1. LiNbO3-type NiTiO3, -2% biaxial strain in the (0001) plane: DFT (r2SCAN) lattice parameter along the a axis 4.905 Å, c 14.11 Å, volumetric mass density 5.240 g/cc, average distance from each atom to its closest neighbor 1.885 Å, shortest O–neighbor distance in the first coordination shell 1.856 Å, longest center-to-vertex distance in the O coordination polyhedron 2.119 Å [measured: NiTiO3 (R3c): a = 5.039, c = 13.84 Å (film, high-resolution X-ray diffraction); unstrained NiTiO3 (hexagonal, R-3): density = 5 g/cm³ (298 K)]
2. TaN (I41md), +2% biaxial strain in the (001) plane: DFT (r2SCAN) harmonic average of the effective mass of holes over crystal directions 0.202 m₀, E(ε) − E(0) 22.32 meV/atom, mean in-plane stress σ∥ (positive = tensile) 15.97 GPa
3. Ce4AuAgCu2 (Pmmm, #47): DFT-PBE DOS within ~0.2 eV of EF 2.375 states/eV per atom
4. MgLa2Ge2 (P4/mbm, #127), -3% uniaxial strain along [110]: DFT-PBEsol average transverse strain 0.617 %
5. Ag3Cl2Br (I4/mmm): DFT-PBEsol ΔEf -0.41 eV per atom
6. ordered Sn0.75Ge0.75Si1.5N4 (P1, #1), -1.5% biaxial strain in the (010) plane: HSE06@PBE theoretical band gap 4.14 eV
7. In4AlP4As (Imm2): DFT (LDA) average electron effective mass 0.06 m₀
8. WMo2 (P-3m1): optB88-vdW average volume per atom 16.0 Å³ per atom
9. Pb2LaIrO6 (R-3): TPSS magnetic moment per atom 0.00 μB/atom
10. 1T-HfS2, +1% uniaxial strain along [1-100]: PBE+D3(BJ) static dielectric constant κ 30.5 [measured: unstrained HfS2 (CdI2 type, P-3m1): static permittivity = 20.5 (in the basal plane, 298 K, infrared reflectance)]
11. cubic LaScO3: DFT (LDA) average volume per atom 12.8 Å³ per atom [measured: LaScO3 (Pnma): volume = 13.31 Å³/atom (diffraction)]
12. NbMoS2Se2 (P-6m2, #187): PBE+D3(BJ) DOS within ~0.2 eV of EF 0.472 states/eV per atom
13. NbReS3Se, sheet: DFT (r2SCAN) theoretical band gap 1.18 eV
14. BaO (P4/nmm, #129): r²SCAN+D3(BJ) volumetric mass density 6.388 g/cc, average distance from each atom to its closest neighbor 2.579 Å, lattice parameter along the a axis 4.650 Å, c 3.687 Å, average of the 4 shortest interatomic distances from the Ba site 2.579 Å [measured: BaO (rock salt, Fm-3m): density = 6.001 g/cm³ (296 K, X-ray density)]
15. YCd2 (P6/mmm): PW91 theoretical band gap 0.00 eV
16. SiO2 (P6222): non-SCC DFTB (tight binding) total energy with respect to the P41212 structure 1.74 meV/atom
17. AgTaO3 (R-3c, #167), +1.5% uniaxial strain along [0001], other dimensions held: DFT-PBEsol harmonic average of the effective mass of holes over crystal directions 1.580 m₀, E(ε) − E(0) 2.014 meV/atom, uniaxial stress (tension positive) 4.042 GPa
18. β-Ge3N4 (P63/m, #176): r²SCAN+D3(BJ) softest optical mode frequency at q = 0 (negative if unstable) 112.6 1/cm, average electronic part of the relative permittivity 4.748, isotropically averaged refractive index n(λ → ∞) 2.179 [measured: Ge3N4 (Fd-3m): refractive index = 2.4 (Brillouin scattering combined with laser ultrasonics)]
19. ZrTiN2 (P4/mmm): DFT-PBE DOS within ~0.4 eV of EF 0.402 states/eV per atom
20. Ag: DFT (LDA) (remark: doubtful) DOS within ~0.2 eV of EF 0.277 states/eV per atom
21. WS2 (P-3m1, #164): DFT (LDA) bulk modulus B 68 GPa [measured: WS2 (P63/mmc): bulk modulus = 61 GPa]
22. Zr2FeCo3 (R-3m, #166): DFT-PBE ΔEf -0.32 eV per atom
23. Al3P2As (P3m1), -3.6% uniaxial strain along [0001]: DFT-PBE lattice parameter along the a axis 3.976 Å, c 9.319 Å, volumetric mass density 2.835 g/cc, average distance from each atom to its closest neighbor 2.368 Å, shortest P–neighbor distance in the first coordination shell 2.345 Å, longest center-to-vertex distance in the P coordination polyhedron 2.399 Å
24. InAlPSb (Pmm2): hybrid DFT (HSE06) theoretical direct band gap 0.802 eV
25. MoSeS (C2/m, #12), -2% biaxial strain in the (100) plane: r²SCAN+D3(BJ) average volume per atom 18.6 Å³ per atom
26. ReTeMoO9 (Amm2, #38): SevenNet-l3i5 (machine-learned potential) (remark: without LO-TO splitting) ω_max(Γ) 937 1/cm
27. Zn7S4Se3 (R3m), R3m order with 29% unlike pairs: DFT-PBEsol ΔEf -0.74 eV per atom
28. Sr2HfNbO6 (P4/mmm): SevenNet-l3i5 (machine-learned potential) Hill shear modulus 72.81 GPa, isotropic Young's modulus in the Voigt–Reuss–Hill (VRH) scheme 190.5 GPa, elastic stiffness constant C11 329.3 GPa, elastic stiffness constant C12 88.99 GPa, elastic stiffness constant C13 87.72 GPa, elastic stiffness constant C33 302.0 GPa
29. AgTlSe (Pnma, #62): r²SCAN+SOC average volume per atom 24.6 Å³ per atom [measured: volume = 25.11 Å³/atom (diffraction)]
30. CuRhO2 (R-3m, #166), at 6 GPa: DFT-PBE lattice parameter along the a axis 2.865 Å, volumetric mass density 7.692 g/cc, average distance from each atom to its closest neighbor 1.925 Å, average of the 2 shortest interatomic distances from the Rh site 1.903 Å [measured: CuRhO2 (R-3m) at ambient pressure: a = 3.082, c = 17.094 Å (powder X-ray diffraction at room temperature)]
31. IrMoO4 (Cmmm, #65): DFT (LDA) (remark: not the ground state) magnetic moment per atom 0.00 μB/atom
32. SrHfO3 (P63/mmc): RPBE harmonic average of the effective mass of holes over crystal directions 1.614 m₀